MgNb2S4 [Pnnm, no. 58] was studied in r2SCAN, where its max. phonon frequency equals 437 cm-1, its maximum ω_LO(Γ) equals 437 cm-1, its phonon band centre equals 269 cm-1, its first-moment Debye temperature equals 515 K, its largest gap in the phonon spectrum equals 0 cm-1 and its ZPE equals 49.9 meV/atom. Mg2Rh3O8 [C2/m, no. 12] was studied in r2SCAN, where its rms displacement of O along the a axis at 298 K equals 0.086 Å, its RMS atomic displacement (O, b axis, 298 K) equals 0.075 Å and its rms displacement of O along c at 298 K equals 0.080 Å. Within r2SCAN+U and HSE06, CaNi4O8 [R-3m, no. 166] is found to have a low-frequency dielectric constant of 10. huntite-type YbAl3(BO3)4 was studied in r2SCAN, where its volume per atom equals 9 Å3/atom. In the lab, it shows a volume of 8.88 Å³/atom (diffraction). Within r2SCAN + spin-orbit coupling, holes in Bi2Si3O9 [P6_3/m, no. 176] is found to have a Seebeck coefficient at 900 K and a carrier concentration of 1e+18 cm⁻³ of 728 μV K⁻¹, a Seebeck coefficient at 900 K and a carrier concentration of 1e+19 cm⁻³ of 530 μV K⁻¹, a Seebeck coefficient at 900 K and a carrier concentration of 1e+20 cm⁻³ of 333 μV K⁻¹ and a Seebeck coefficient at 900 K and a carrier concentration of 1e+21 cm⁻³ of 144 μV K⁻¹. AgNi2TeO6 [P1, no. 1] was studied in r2SCAN+U, where its phonon band centre equals 343 cm-1, its first-moment Debye temperature equals 659 K, its largest gap in the phonon spectrum equals 37 cm-1, its ZPE equals 63.8 meV/atom and its c_V(298 K) equals 0.433 J/(g K). Electrons in K2(HCO3)F·H2O [P21/m] was studied in r2SCAN + spin-orbit coupling, where its maximum power factor divided by relaxation time at 300 K equals 3.3 ×10¹⁰ W/(m K² s), its maximum power factor divided by relaxation time at 600 K equals 9.1 ×10¹⁰ W/(m K² s) and its maximum power factor divided by relaxation time at 900 K equals 17 ×10¹⁰ W/(m K² s). Within r2SCAN + spin-orbit coupling, holes in C10H6CaN4O4 [I4_1/amd, no. 141] (remark: The holes are so heavy that they may hop rather than move in bands, which the calculation assumes) is found to have a Seebeck coefficient at 600 K and a carrier concentration of 1e+18 cm⁻³ of 796 μV K⁻¹, a Seebeck coefficient at 600 K and a carrier concentration of 1e+19 cm⁻³ of 598 μV K⁻¹, a Seebeck coefficient at 600 K and a carrier concentration of 1e+20 cm⁻³ of 399 μV K⁻¹ and a Seebeck coefficient at 600 K and a carrier concentration of 1e+21 cm⁻³ of 196 μV K⁻¹. Sr2Ca2In2N [I41/amd] was studied in r2SCAN, where its ρ(300 K) equals 58 micro-ohm cm. Within r2SCAN, BaMg2V2O8 [R-3, no. 148] (at 600 K) is found to have a 100 × F_cubic/F_harmonic at classical thermal displacements of 22, a % of heat-carrying phonon scattering from 4ph processes of 17 and a wave-like tunneling share of κ_L in percent of 29. CuAuS4 [P2/c, no. 13] was studied in r2SCAN, where its root-mean-square displacement of Cu along one axis at 0 K equals 0.051 Å, its root-mean-square displacement of Au along one axis at 0 K equals 0.033 Å and its root-mean-square displacement of S along one axis at 0 K equals 0.051 Å. Within HSE06 + spin-orbit coupling, holes in CdBeTe2 [I-42d, no. 122] is found to have a Seebeck coefficient at 900 K and a carrier concentration of 1e+18 cm⁻³ of 614 μV K⁻¹, a Seebeck coefficient at 900 K and a carrier concentration of 1e+19 cm⁻³ of 416 μV K⁻¹, a Seebeck coefficient at 900 K and a carrier concentration of 1e+20 cm⁻³ of 228 μV K⁻¹ and a Seebeck coefficient at 900 K and a carrier concentration of 1e+21 cm⁻³ of 87 μV K⁻¹.